CsMgPO4 (Pnma): theory against experiment

Volume: calculated: r²SCAN 17.14 Å³/atom; HSE06 17.47 Å³/atom | expt.: 17.02 Å³/atom (293 K, diffraction)